HSE06 run on Cd₅ZnSe₆ in P31m, #157 finished: calculated Eg^dir = 1.646 eV
HSE06 run on SrMg₂As₂(112̄0) in P3̄m1, #164, 8.8 Å slab finished: calculated Eg^dir = 1.878 eV
HSE06 run on RbLi₂F₃(100) in I4/mmm, #139, 9.6 Å slab finished: calculated Eg^dir = 7.572 eV
HSE12s run on Be₂H₃BO₅ in P1, #1 finished: calculated Eg^dir = 8.016 eV
HSE12s run on Li₂SrSe₂(112̄0) in P3̄m1, #164, 6.4 Å slab finished: calculated Eg^dir = 3.268 eV
PBEsol run on Cu₂CdSiS₂Se₂(110) in Fmm2, #42, 8.3 Å slab finished: calculated Eg^dir = 0.430 eV
PBEsol+D3 run on Mg₂SSe(110) in I4̄2d, #122, 10.2 Å slab finished: calculated Eg^dir = 2.941 eV
HSEsol run on ilmenite-type ZnGeO3 in R-3 finished: calculated Eg^dir = 4.546 eV
HSE06 run on Ge₂STe(112̄0) in R3m, #160, 8.0 Å slab finished: calculated Eg^dir = 1.265 eV
rVV10 run on Cd3Hg2SeTe4 in R3m, (11-20) surface, 9.1 Å film finished: calculated Eg^dir = 0.892 eV
PBEsol run on CdZnS2 in Cm, (010) surface, 9.8 Å film finished: calculated Eg^dir = 1.868 eV
HSE06 run on Pb₄SSeTe₂(010) in C2/m, #12, 6.6 Å slab finished: calculated Eg^dir = 0.581 eV
HSE06 run on B₂NP(112̄0) in R3m, #160, 7.3 Å slab finished: calculated Eg^dir = 1.887 eV
HSE06 run on W₂NiB₂(010) in Immm, #71, 4.5 Å slab (remark: doubtful) finished: calculated Eg^dir = 0.686 eV
HISS run on LaBS3 in P21/m, (100) surface, 5.0 Å film finished: calculated Eg^dir = 3.217 eV [experiment: bulk LaBS3 (Pna21): band gap = 2.9 eV (powder, diffuse reflectance)]
HISS run on Mo₂SSe₂Te in Cm, #8, 2D form, 1L finished: calculated Eg^dir = 1.971 eV, reciprocal of the direction-averaged inverse hole effective mass = 0.582 m₀
PBEsol+D3(BJ) run on AlB₅N₆(100) in C2, #5, 11.9 Å slab finished: calculated Eg^dir = 2.033 eV
PBEsol+D3 run on InBP2 in P3m1, (11-20) surface, 5.4 Å film finished: calculated Eg^dir = 0.345 eV
HSE06 run on Mg₃BN₃ in P4/mmm, #123 finished: calculated Eg^dir = 1.592 eV
revTPSS run on rock-salt SrPo(110), 11.9 Å slab finished: calculated Eg^dir = 1.198 eV
r2SCAN run on Ba5Bi2O2 in C2/m, (010) surface, 11.1 Å film finished: calculated Eg^dir = 0.297 eV
HSE06 run on Y₂ScGaN₄(010) in C2/m, #12, 8.1 Å slab finished: calculated Eg^dir = 1.956 eV
HSE06 run on MgCd₂Se₂Te(112̄0) in P3m1, #156, 4.4 Å slab finished: calculated Eg^dir = 3.147 eV
PBE0@PBE run on 2H-WTe₂ in P6₃/mmc, #194, 2D form, 2 monolayers finished: calculated Eg^dir = 2.160 eV
r2SCAN+D4 run on InGaAl₃P₅ in Imm2, #44 finished: calculated Eg^dir = 1.863 eV
HSE06 run on CsAuTeSe2 in C2/c, (001) surface, 7.3 Å film finished: calculated Eg^dir = 2.477 eV
sX-LDA run on PbZnTe₂ in R3m, #160 finished: calculated Eg^dir = 1.091 eV, reciprocal of the direction-averaged inverse hole effective mass = 0.408 m₀
HSE06@PBE run on Cs₂Te₃(110) in Cmc2₁, #36, 13.7 Å slab finished: calculated Eg^dir = 1.457 eV
r2SCAN run on HgSe in Pmn21 finished: calculated Eg^dir = 0.603 eV [experiment: HgSe (F-43m): band gap = 0.0 eV (zero-gap material)]
HISS+SOC run on Rb₂SbF₅(001) in Cmcm, #63, 16.9 Å slab finished: calculated Eg^dir = 6.243 eV
rMGGAC run on As₂S₂Se in P2₁/c, #14, 2D form, 1L finished: calculated Eg^dir = 2.799 eV
sX-LDA run on BaZnOS in Pca2₁, #29 finished: calculated Eg^dir = 2.604 eV